Calculated properties

2H-SiC (P6_3mc), uniaxially strained by -1.5% along [11-20] | LDA (remark: without LO-TO splitting) | ω_max(Γ) 853 cm^-1; vs experiment: unstrained SiC (3-layer polytype, F-43m): highest zone-centre phonon = 795 cm⁻¹ (Raman)
AgTaO3 (R-3c) | LDA | calculated bandgap energy 1.60 eV
Nb2CN (C2/m) | LDA | atomic volume 10.7 A^3/atom
Ti3PtSi4 (Pm), -1% uniaxial strain along [001] | PBEsol | d_max from Ti to its first coordination shell 2.735 Å
TiWS2Se2 (P-6m2) | PBE+D3(BJ) | atomic volume 19.0 A^3/atom
WSTe (P1) | MACE-MPA-0+D3(BJ) (machine-learned potential) | atomic volume 21.7 A^3/atom
ordered Sr0.5Ca0.5F2 (R-3m) | GW (G₀W₀@PBEsol) | calculated bandgap energy 10.32 eV
SnSiC2 (P-4m2), -1.5% biaxial strain in the (110) plane | PBEsol | calculated lowest direct bandgap 1.969 eV